Calculated properties

CrAsTe (Pca21) by LDA -> net magnetization 1.00 Bohr magnetons per atom
Al₂N₈Sn₃Zn₃ (Pm) by OFR2 -> D(E) averaged from about 0.4 eV below to about 0.4 eV above EF 0.109 states/eV per atom
Sr5CaZn6 (Cmmm) by OFR2 -> D(E) averaged from about 0.4 eV below to about 0.4 eV above EF 0.739 states/eV per atom
rock-salt CNb (Fm3̄m), rhodium replacing niobium (Rh_Nb), substituted fraction x = 1/27 by r2SCAN+D3(BJ)+SOC -> D(E) averaged from about 0.4 eV below to about 0.4 eV above EF 0.393 states/eV per atom
Cu₂GdGe₂ (I4/mmm), (100) face, 6.0 Å thick film by HSE03 -> D(E) averaged from about 0.2 eV below to about 0.2 eV above EF 0.418 states/eV per atom, near-EF spin polarization 30.02 %, maximum local spin moment 7.297 Bohr magnetons
L12 Fe₃Pt (Pm3̄m), rhenium replacing iron (Re_Fe), substituted fraction x = 1/24 by HSE12s (remark: doubtful: the run may have ended in a false, metastable or unconverged electronic or spin state) -> D(E) averaged from about 0.4 eV below to about 0.4 eV above EF 0.359 states/eV per atom, near-EF spin polarization -34.51 %
IrMgNa₂O₄ (P2/m) by r2SCAN -> unit cell dimension a 5.239 Å, cell parameter along the b axis 3.132 Å, c-axis lattice parameter 5.541 Å, interaxial angle β in the conventional cell 109.0 deg
Al₂Ge₂Sr (Fmmm) by SOGGA11 -> mean atomic volume 23.8 Å³ per atom
CaMnRuSi₂ (I4̄m2), (100) face, 6.0 Å thick film by HISS (remark: doubtful) -> near-EF spin polarization -9.49 %
MnP-type SV, (010) face, 9.5 Å thick film by HISS -> calculated band gap 0.00 eV
CrIr₇ (Fm3̄m), cobalt replacing chromium (Co_Cr), substituted fraction x = 1/4 by r2SCAN -> unit cell dimension a 7.652 Å, average bond length at the dopant site (12 nearest neighbors) 2.714 Å, volumetric strain based on volume per atom -0.321 %
SSe₅Zn₆ (R3) by HSE06 -> calculated maximum gap around the Fermi energy 2.492 eV, calculated ε(lowest unoccupied) − ε(highest occupied) 2.492 eV
ordered Ba₀.₇₅Sr₀.₂₅ (P6̄m2) by HSEsol -> calculated band gap 0.00 eV
N₂OSnTi₄ (P6̄m2), (112̄0) face, 4.6 Å thick film by HISS (remark: doubtful: it includes the strain energy of another functional's geometry) -> surface energy γ 1.81 J m⁻²
CN₄NbW₄ (P3m1), oxygen replacing nitrogen (O_N) (site 2 of 4), substituted fraction x = 1/16 by LDA -> D(E) averaged from about 0.4 eV below to about 0.4 eV above EF 0.322 states/eV per atom
CaIn₆Pd₆ (C2/m), neutral palladium vacancy (V_Pd) (site 1 of 2), cell size N_atoms = 26 by HSEsol -> D(E) averaged from about 0.4 eV below to about 0.4 eV above EF 0.371 states/eV per atom
Ta5W2VC8 (Cm), neutral W vacancy (site 1 of 2), 48-atom cell by r2SCAN -> average outward movement of the atoms coordinating the defect site 0.006 Å, largest displacement of a host atom 0.343 Å
NbO₄Sc (C2/c), (110) face, 9.0 Å thick film by HSEsol -> calculated minimum direct energy gap 4.695 eV [lab value: bulk NbO4Sc (monoclinic wolframite-type, P2/c): band gap = 4.8 eV (powder, UV-vis diffuse reflectance)]
LaSr₂Te₃ (P3̄m1), (101̄0) face, 11.9 Å thick film by r2SCAN+SOC (remark: doubtful: it includes the strain energy of another functional's geometry) -> surface energy γ 0.76 J m⁻²
NiGeO3 (R-3), (11-20) surface, 4.9 Å film by HSE03 -> maximum local spin moment 1.720 Bohr magnetons
P₂Zn (Pna2₁) by HSE06 -> calculated maximum gap around the Fermi energy 2.178 eV, calculated ε(lowest unoccupied) − ε(highest occupied) 2.178 eV [lab value: P2Zn (P41212): band gap = 2.14 eV (300 K, indirect absorption edge)]
Cu₄Pd₅W (P4/mmm) by PET-OMAD-S (machine-learned potential) -> mean atomic volume 13.4 Å³ per atom
AlGa₂InSe₄ (P3m1), lead replacing aluminum (Pb_Al) (next to 1 In and 3 Se), substituted fraction x = 1/6 by DD-r2SCANH -> calculated ε(lowest unoccupied) − ε(highest occupied) 0.628 eV, net spin magnetic moment per cell 1 Bohr magnetons, maximum local spin moment 0.120 Bohr magnetons
InGa3As2Sb2 (Cm), Sn substituting for As (next to 3 Ga and 1 In), 12.5% Sn by r2SCAN -> unit cell dimension a 14.13 Å, cell parameter along the b axis 4.264 Å, c-axis lattice parameter 7.410 Å, average bond length at the dopant site (4 nearest neighbors) 2.655 Å, volumetric strain based on volume per atom 1.219 %